Q: What does r2SCAN+U give for orthorhombic calcium titanium oxide (CaTi2O4) (Cmcm, No. 63)?
A: The mass density is 4.28 g/cc and the decomposition energy ΔEd (compound minus competing phases) is -65 meV per atom.

Task: estimate the Meep, on r2SCAN result for orthorhombic scandium iridium antimonide (ScIrSb) (Pnma, No. 62).
Answer: polarization extinction ratio (PER) of the wire grid at 365 nm 31.6 dB and optical transmission through the wire-grid polarizer (WGP) at 365 nm 65 %

Q: What does HSE give for tetragonal copper indium telluride (CuIn5Te8) (P-42m, No. 111)?
A: The computed direct band gap is 1.09 eV.
As measured, CuIn5Te8 (alloy, I-42m) has a band gap of 0.94 eV (UV-vis absorption).

Q: What does r²SCAN give for spinel CoCr2O4?
A: The average screening-induced shift of the oxygen 1s level is 1.17 eV.

Task: estimate the r2SCAN+rVV10 result for the (210) surface of BiPtSe (P213).
Answer: surface energy per unit area 0.8 J/m2

Task: estimate the linear response in r2SCAN result for Ba2Cd6Ge3 (P-62m).
Answer: electron-phonon coupling constant λ 0.43

Q: What does r²SCAN give for the (112) surface of Hf2CoAl8 (P4/mmm) (no spin)?
A: The WF is 4.3 eV.

Q: What does r²SCAN give for orthorhombic tin tungsten oxide (SnWO4) (Pnna, No. 52)?
A: The formation energy from the elements is -2.0 eV atom⁻¹.
In the lab, SnWO4 (phase not stated) shows a formation enthalpy of -2.009 eV/atom (298 K).

Q: What does r²SCAN give for orthorhombic Sc2SbS (Pnma, No. 62)?
A: The formation energy from the elements is -1.6 eV atom⁻¹.

Q: What does HSE give for triclinic bismuth zinc vanadium oxide (BiZn2VO6) (P-1, No. 2)?
A: The lattice thermal conductivity along the most conductive direction at 300 K from the Boltzmann transport equation with HSE06 is 1.91 W/m-K.

Q: What does HSE give for BaSrDy4O8 (Pmc21) (remark: 4f levels left out)?
A: The computed band gap is 4.9 eV.

Task: estimate the r2SCAN+rVV10 result for orthorhombic calcium magnesium telluride (Ca3MgTe4) (Cmmm, No. 65).
Answer: formation energy from the elements -1.7 eV atom⁻¹

Q: What does r2SCAN+D4 give for hexagonal Sb2Te (P-3m1)?
A: The formation energy from the elements is -0.1 eV atom⁻¹.

Task: estimate the r2SCAN+rVV10 result for the (11-2) surface of Rb2N2Cl (C2/m).
Answer: surface energy per unit area 0.4 J/m2

Task: estimate the r²SCAN result for Y4GeS3 (Cmmm).
Answer: shear modulus 58 GPa and Young's modulus 142 GPa

Q: What does GGA-PBEsol give for tetragonal TlInTe2 (temperature: 300)?
A: The κL along the c axis at 300 K from the phonon BTE with PBEsol is 0.84 W/m-K.
When it is measured, the thermal conductivity is 0.5 W/(m K) (295 K).

Q: What does r²SCAN give for orthorhombic intermetallic Sr3Zn8 (Immm, No. 71)?
A: The width of the hyperbolic energy window is 0.00 eV, the metric chroma (C*) is 5, the lightness L* is 88, the a* (CIE 1976 L*a*b*) is 1, the b* is 5 and the smallest eigenvalue of the plasma frequency tensor is 3.85 eV.

Q: What does r²SCAN give for tetragonal intermetallic Ti4ZnBi2 (I4/mcm, No. 140)?
A: The formation energy from the elements is -0.3 eV atom⁻¹.

Q: What does r²SCAN give for orthorhombic yttrium platinum silicide (YPtSi) (Pnma, No. 62)?
A: The computed band gap is 0.0 eV.

Task: estimate the r²SCAN result for hexagonal intermetallic PaZnGa(10-10) (P6_3/mmc, No. 194).
Answer: surface energy per unit area 1.5 J/m2

Task: estimate the r²SCAN result for the (110) surface of HfTi4Bi4 (I4/m).
Answer: WF 4.0 eV

Task: estimate the r2SCAN+rVV10 result for monoclinic gallium tin selenide (Ga4SnSe7) (Pc, No. 7).
Answer: computed band gap 2.1 eV
Measurements on Ga4SnSe7 (Pc) find a band gap of 2.55 eV (monoclinic, single crystal).

Q: What does r2SCAN+U give for pyrochlore Lu2V2O7 (Fd-3m)?
A: The net magnetization is 0.2 μ_B/atom.
Measurements on it find a saturation moment per atom of 0.169 μB (pyrochlore, 4.2 K).

Task: estimate the r2SCAN+rVV10 result for NaGa2Sn2 (I4/mmm).
Answer: net magnetization 0.0 μ_B/atom